Computed values

## Sr₂HfZrO₆ (Fm3̄m)
DFT (PBEsol) results
computed electronic band gap: 3.5 eV

## Sn₇ZnO₈ (Pmm2)
HSE06@PBE results
computed electronic band gap: 1.2 eV

## In2GaAlO6 (Cm)
HSE06@PBE results
computed electronic band gap: 3.4 eV

## PdMn₂ (P3̄m1)
r2SCAN meta-GGA results
remark: not the ground state
computed electronic band gap: 0.0 eV

## In6TeSe2S3 (Cm), -1.2% uniaxial strain along [100]
PBE+D3(BJ) results
computed electronic band gap: 0.5 eV

## Mo₄Se₇Te (Pm), +4.5% biaxial strain in the (001) plane
GFN1-xTB (tight binding) results
remark: doubtful: it relaxed to a cell whose proportions differ from the given one's by over 8%
computed electronic band gap: 0.5 eV

## ZrOSe (F4̄3m), on the lattice of ZrOS
PBE0@PBE results
computed electronic band gap: 3.0 eV

## Pb₃Ti₂SnO₉ (P4mm), +2% biaxial strain in the (100) plane
HSE06 hybrid DFT results
computed electronic band gap: 2.9 eV

## Ta3WC4 (P2/m)
r²SCAN+rVV10 results
computed electronic band gap: 0.0 eV

## Cs₃ZnCl₅ (I4/mcm), on the lattice of Rb3ZnCl5
HSE06@PBE results
computed electronic band gap: 6.1 eV

## GaAlO₃ (R32), on the lattice of InAlO3
DFT-LDA results
computed electronic band gap: 2.7 eV
experimental value: GaAlO3 (alloy, R-3c): band gap 6.45 eV (film, XPS energy-loss onset)

## In₄Ga₃As₇ (R3m), -1% biaxial strain in the (0001) plane
r2SCAN meta-GGA results
remark: doubtful: the gap is so narrow that the bands may be crossed or inverted
computed electronic band gap: 0.1 eV

## AlB₃N₄ (P6̄m2), at 2 GPa
GW (G₀W₀@PBEsol) results
computed electronic band gap: 4.0 eV

## WSSe (P3̄m1), +1.5% uniaxial strain along [11-20]
MS2 results
computed electronic band gap: 0.8 eV
experimental value: WSSe (P3m1): optical gap 1.89 eV (film, 1 layer, 4 K, reflectance contrast and photoluminescence)

## Zn₅HgS₃Te₃ (P3m1), on the lattice of Cd5HgS3Te3
DFT (PBE) results
computed electronic band gap: 0.0 eV

## NaCl-type CsBr
DFT (PBEsol) results
computed electronic band gap: 4.3 eV
experimental value: CsBr (CsCl type, Pm-3m): band gap 7.3 eV (mostly low-temperature values)

## ZrSnO4 (P-3m1), +0.75% biaxial strain in the (0001) plane
HSE06@PBE results
computed electronic band gap: 3.4 eV

## zinc-blende AlAs (F4̄3m), +1.5% biaxial strain in the (001) plane
PBEsol+D3 results
computed electronic band gap: 1.1 eV
experimental value: unstrained AlAs (zinc blende, F-43m): band gap 2.15 eV (300 K, indirect)

## YAl3O6 (R3), -2.4% uniaxial strain along [0001]
HSE06@PBE results
computed electronic band gap: 6.9 eV

## Sb₄S₃Te₃ (C2/m), -2% biaxial strain in the (001) plane
PBE+D3(BJ) results
computed electronic band gap: 0.0 eV

## CdSiN₂ (P3m1)
B3LYP results
computed electronic band gap: 1.0 eV

## diamond cubic Si
r²SCAN+rVV10 results
computed electronic band gap: 0.7 eV
experimental value: band gap 1.11 eV (diamond, 298 K)

## ScAlO₃ (R3c)
optB86b-vdW results
computed electronic band gap: 4.8 eV

## SnGe3Si12 (Cm), +2.4% biaxial strain in the (100) plane
HSE06@PBE results
remark: doubtful: the step to a band edge, which was taken from another method's bands, may not hold here
computed electronic band gap: 0.7 eV

## SbNbO₄ (Cmmm), at 4 GPa
HSEsol results
remark: doubtful: the step to a band edge, which was taken from another method's bands, may not hold here
computed electronic band gap: 0.9 eV
experimental value: SbNbO4 (Pna21) at ambient pressure: band gap 3.12 eV (powder)

## Li₂ZrN₂ (P3̄m1), +1.5% uniaxial strain along [11-20]
DFT (PBEsol) results
computed electronic band gap: 1.7 eV

## wurtzite SiC, -1.2% uniaxial strain along [1-100]
GW (G₀W₀@PBE) results
computed electronic band gap: 3.0 eV
experimental value: unstrained SiC (2H, P63mc): band gap 3.2 eV

## NaScHfTiO6 (F-43m)
HSE06 hybrid DFT results
computed electronic band gap: 2.4 eV

## AlB2-type HfB₂ (P6/mmm), -1.6% uniaxial strain along [0001]
LDA (VWN) results
computed electronic band gap: 0.0 eV
experimental value: unstrained HfB2 (P6/mmm): band gap 0 eV (a metal, no gap)

## HgAlGaSe₄ (I4̄)
DFT (PBEsol) results
computed electronic band gap: 1.3 eV

## NiCuAl2 (P4/mmm), +3% biaxial strain in the (001) plane
DFT (PBE) results
computed electronic band gap: 0.0 eV

## NiMn (P4/mmm), +0.75% uniaxial strain along [001]
DFT (PBEsol) results
computed electronic band gap: 0.0 eV
experimental value: unstrained NiMn (L1_0, P4/mmm): band gap 0 eV (a metal, no gap)